At the r²SCAN level, TaNi3CuZn2Al (P4/nmm) shows a volume of 12.6 Å3/atom. According to r²SCAN+rVV10, AlInLi₂Te₄ (Pc) has a ρ of 4.43 g/cm3, a decomposition energy (negative if stable) of 2 meV per atom and a cohesive energy (E_coh) of 3.24 eV per atom. At the r²SCAN+rVV10 level, InBS₃ (P6₁) shows a theoretical E_g^dir of 2.45 eV. At the r²SCAN+U+rVV10 level, SnNi₂O₅ (P2/m) (remark: the magnetic order is undecided) shows a maximum on-site magnetic moment of 1.66 μB, a magnetic polarization J of 0.03 T and a FM stabilisation energy against the most favourable competing order of -101 meV per magnetic atom. According to r²SCAN, Ag₅Ba₂O₆ (P4/mmm) has a formation energy from the elements of -1.06 eV per atom. At the r²SCAN level, TaFeAl2 (C2/m) shows a volume of 14.3 Å3/atom. At the r²SCAN+rVV10 level, Sn₃HfO₅ (I4mm) shows a net magnetic moment μ of 0.00 μ_B/atom. At the r²SCAN level, TiGa₂O₂ (C222₁) shows a formation energy from the elements of -1.82 eV per atom. At the r²SCAN level, IrMoO6 (P21/c) shows a ρ of 6.27 g/cm3, a decomposition energy (negative if stable) of 123 meV per atom, a cohesive energy (E_coh) of 5.00 eV per atom and a Fermi-level density of states of 0.15 per eV per atom. At the r²SCAN level, the (310) facet of TiLa₂O₅ (Cmc2₁) shows an ionization potential of 5.71 eV. At the r²SCAN level, the (110) facet of Be₂SiO₄ (I4̄) shows a γ_surf of 1.20 J m⁻². At the r²SCAN+rVV10 level, the (113) surface of Th4AuBi2As (P4/mmm) shows a WF of 3.64 eV. At the HSE06 level, K3NaAg4(NO3)4F4 (P1) shows a theoretical E_g^dir of 4.13 eV. According to r²SCAN, Ca3Fe2C2H (I-4m2) has a ρ of 3.10 g/cm3, a decomposition energy (negative if stable) of 222 meV per atom and a cohesive energy (E_coh) of 4.16 eV per atom. At the r²SCAN level, double perovskite WMnNdNaO₆ shows an incompressibility of 128 GPa. According to r²SCAN, FeY₂Li₂S₅ (Cm) has a volume of 20.2 Å3/atom. At the HSE06 level, Bi₂Na₆K₂O₄Te₃ (P1̄) shows a theoretical E_g^dir of 2.08 eV and a bandgap calculated with spin–orbit coupling (SOC) of 1.72 eV. At the r²SCAN level, ThCaSrPo₄ (P2/m) shows a net magnetic moment μ of 0.00 μ_B/atom. According to r²SCAN+rVV10, Zr₂Te₅ (P2₁/m) has a volume of 30.8 Å3/atom. According to r²SCAN+U, paramelaconite (Cu₄O₃) has a volume of 11.9 Å3/atom. In experiments on it, the volume is 12.09 Å³/atom (diffraction). According to r²SCAN, K7Ti7SbTe13 (P1) has a ρ of 4.63 g/cm3, a decomposition energy (negative if stable) of 46 meV per atom and a cohesive energy (E_coh) of 3.52 eV per atom. According to GGA-PBEsol, MoTiC₂ (P6₃/mmc) has a shear modulus of elasticity of 195 GPa and an E of 482 GPa. At the r²SCAN level, GdRuO3 (Pnma) (remark: the magnetic order is undecided) shows a maximum on-site magnetic moment of 6.84 μB, a magnetic polarization J of 0.00 T and a FM stabilisation energy against the most favourable competing order of -9 meV per magnetic atom. At the r²SCAN level, CrAlCoBSe₆ (R3) shows a volume of 19.0 Å3/atom.